First-principles data

formula	space group	system	functional	remark	result	experiment
Ti2AlC MAX phase	P63/mmc	-	DFT (LDA)	-	mean density of states in a window of roughly ±0.4 eV centred on E_F 0.409 states/eV per atom	-
trigonal Ta3Nb5C6Si2	P3m1	-	DFT-r2SCAN	doubtful	mean density of states in a window of roughly ±0.4 eV centred on E_F 0.373 states/eV per atom	-
A-lanthanum oxide	-	substitutional selenium on the oxygen site (6-fold site), 1/18 substitution	DFT-HSE06	-	computed largest E_g near the Fermi energy 4.688 eV; computed energy gap between occupied and unoccupied states 4.688 eV	undoped La2O3 (P-3m1): band gap = 5.4 eV (single crystal, optical absorption edge)
Sc2CrF8	C2/m	-	DFT-HSE06	-	cell parameter a 8.555 angstrom; lattice constant b 6.513 angstrom; unit cell dimension c 5.224 angstrom; D_calc 3.434 g/cm³; mean NN distance 2.028 angstrom; conventional unit cell angle β 102.4 degrees	-
orthorhombic Y5Co2Pt	Fmmm	-	DFT-HSE06	-	mean density of states in a window of roughly ±0.4 eV centred on E_F 0.652 states/eV per atom	-
hexagonal SrCo2Zn3	P6/mmm	neutral missing strontium atom, supercell of 36 atoms	vdW-DF2	doubtful: the moment doesn't fit the electron count, so bands are partly filled on this k-mesh	cell spin magnetic moment 1.341 μ_B; largest local magnetic moment (spin contribution) 0.957 μ_B	-
titanium diselenide	-	slab cut parallel to the (001) plane, thickness of about 8 Å, with substitution of the outermost Se by Te	DFT-r2SCAN	-	work function Φ 4.99 eV	-
LaAu2ZnGa2	P-3m1	(10-10) surface, 11.4 Å film	BEEF-vdW	doubtful: it includes the strain energy of another functional's geometry	surface energy γ 0.92 J/m2	-
VPd4Cu3	Pmma	Nb substituting for V, 1 in 4	DFT-r2SCAN	-	spin polarization ratio near the Fermi energy 31.36 %; largest local magnetic moment (spin contribution) 1.881 μ_B	-
trigonal AuCu7Sn8	P-3m1	neutral missing copper atom (site 2 of 4), supercell of 48 atoms	DFT-PBEsol	-	mean density of states in a window of roughly ±0.4 eV centred on E_F 0.340 states/eV per atom	-
YPdAu4	R3m	Zn substituting for Au (6-fold site), 1 in 16	DFT (LDA)	-	mean density of states in a window of roughly ±0.4 eV centred on E_F 0.417 states/eV per atom	-
orthorhombic MoCo3	Pmmn	-	SevenNet-0 (machine-learned potential)	-	formation energy from the elements -0.13 eV per atom	MoCo3 (P63/mmc): formation enthalpy = -21.2 kJ/mol (298 K, solid-electrolyte emf data)